Simulation summary

[r2SCAN+rVV10] Mg3O2Se (No. 123): calculated Eg^dir = 2.09 eV
[HSE06] copper manganese tungsten telluride (Cu2Mn4WTe8) (No. 111): calculated band gap Eg = 1.34 eV
[HSE06] ZnOs2O6 (P42/mnm): calculated Eg^dir = 1.48 eV
[HSE06] δ-aluminium oxide hydroxide (No. 31): cell volume per atom = 7.0 Å³/atom [measured: volume = 7.05 Å³/atom (diffraction)]
[r2SCAN+rVV10] Pt2GaSe5F (No. 8): enthalpy of formation = -0.83 eV/atom
[r²SCAN] BaGe2 (barium digermanide) (No. 164): enthalpy of formation = -0.61 eV/atom
[r²SCAN] LiMn2Al intermetallic (No. 216): calculated band gap Eg = 0.00 eV
[r²SCAN] LiBe3O2(BO3) (No. 4): D_calc = 2.80 g cm⁻³, signed distance to the hull of all other phases (positive above) = 81 meV/atom, cohesive energy per atom = 6.07 eV/atom
[r2SCAN+rVV10] AgSbSe (No. 164): bulk elastic modulus = 45 GPa
[r²SCAN] cesium barium iodide (Cs4BaI6) (No. 167): magnetic moment per atom = 0.00 Bohr magnetons per atom
[r²SCAN] strontium scandium antimonide (Sr3Sc3Sb4) (No. 11): cell volume per atom = 32.6 Å³/atom
[r²SCAN] Y2MgCo5Ni4 intermetallic (No. 160): D_calc = 7.30 g cm⁻³, signed distance to the hull of all other phases (positive above) = 26 meV/atom, cohesive energy per atom = 4.54 eV/atom, density of states at the Fermi level = 0.86 per eV per atom
[r²SCAN] MgAu intermetallic (No. 62): bulk elastic modulus = 92 GPa
[r²SCAN] manganese aluminum germanide (MnAl3Ge) (No. 2): cell volume per atom = 15.2 Å³/atom
[r²SCAN] titanium chromium carbide (TiCrC2) (No. 194): cell volume per atom = 9.1 Å³/atom
[HSE06] LaTcO2N (No. 33): highest magnetic moment on any atom = 1.23 Bohr magnetons, magnetization = 0.00 T
[r²SCAN] Co2B (dicobalt boride) (No. 70): D_calc = 8.28 g cm⁻³, signed distance to the hull of all other phases (positive above) = 8 meV/atom, cohesive energy per atom = 5.40 eV/atom, density of states at the Fermi level = 0.59 per eV per atom [measured: Co2B (tetragonal, I4/mcm): density = 8.05 g/cm³]
[r²SCAN] rhodium ruthenium oxide (Rh2RuO6) (No. 136), (111) facet: surface energy = 1.76 J/m^2
[r²SCAN] Ti2Po (No. 129): D_calc = 7.79 g cm⁻³, signed distance to the hull of all other phases (positive above) = 188 meV/atom, cohesive energy per atom = 4.05 eV/atom, density of states at the Fermi level = 0.45 per eV per atom
[r²SCAN] Ti5Mn4 intermetallic (No. 148): highest magnetic moment on any atom = 2.60 Bohr magnetons, magnetization = 0.25 T, Fermi-level spin polarization magnitude = 63 %
[r2SCAN+rVV10] AgAu7Ir4W4Se24 (No. 11), no spin: cell volume per atom = 21.7 Å³/atom
[the learned potential PET-MAD, at its own relaxed structure and not DFT's] Sc4B3Bi (No. 150): MLIP-relaxed volume = 16.63 Å³/atom, MLFF-predicted E_form after MLFF relaxation = -0.673 eV/atom, ΔE_MLIP vs. competing phases (all phases MLIP-relaxed) = 101 meV/atom
[rev-vdW-DF2] potassium barium titanium sulfide (K2BaTiS5) (No. 4): D_calc = 3.15 g cm⁻³
[r²SCAN] thulium platinum scandium oxide (TmPtScO5) (No. 156): D_calc = 8.54 g cm⁻³, signed distance to the hull of all other phases (positive above) = 176 meV/atom